Computed values

r2SCAN run on tin tantalum niobium oxide (SnTaNbO6) in Cm finished: average volume per atom = 14.9 Å³/atom
r2SCAN run on zirconium monogermanide in Cm, under 3 GPa pressure finished: average volume per atom = 19.6 Å³/atom
PBEsol run on Zr-Ta-Ru compound ZrTa2Ru3 in P4/mmm finished: average volume per atom = 16.1 Å³/atom
LDA run on V2AlC MAX phase in P63/mmc, -1.5% biaxial strain in the (11-20) plane finished: average volume per atom = 11.2 Å³/atom
HSE06 run on Ta8Hg in I4/mmm finished: average volume per atom = 18.3 Å³/atom
HSE06 run on ordered PbS0.5Se0.5 in I41/amd, under 3 GPa pressure finished: average volume per atom = 26.6 Å³/atom
PET-MAD-S 1.6 (machine-learned potential) run on ordered Cd0.5Hg0.5Se in P-4m2 finished: average volume per atom = 29.3 Å³/atom
HSE06+D3(BJ) run on PtSnS2Se2 in P-3m1, (0001) plane strained biaxially by -1% finished: average volume per atom = 20.8 Å³/atom
PBEsol run on barium calcium bromide (BaCa2Br6) in P-31m finished: average volume per atom = 35.6 Å³/atom
r2SCAN run on Zr2N2Se in P-3m1 finished: average volume per atom = 15.4 Å³/atom
r²SCAN+rVV10+SOC run on ZrSi2-type hafnium disilicide, (010) plane strained biaxially by +0.5% finished: average volume per atom = 16.1 Å³/atom [measured: unstrained HfSi2 (Cmcm): volume = 16.23 Å³/atom (diffraction)]
HSE06 run on aluminium monoxide in Immm finished: average volume per atom = 12.5 Å³/atom
PET-OMAD-S (machine-learned potential) run on Zr-Zn-Ag compound ZrZnAg2 in I-4m2 finished: average volume per atom = 17.0 Å³/atom
PBEsol run on ScCuHfS4 in Imma finished: average volume per atom = 19.4 Å³/atom
r2SCAN run on Ba-Ni-Ag compound BaNi3Ag2 in P6/mmm finished: average volume per atom = 17.8 Å³/atom
LDA run on SnGeS4 in I-4, +3% biaxial strain in the (100) plane finished: average volume per atom = 24.3 Å³/atom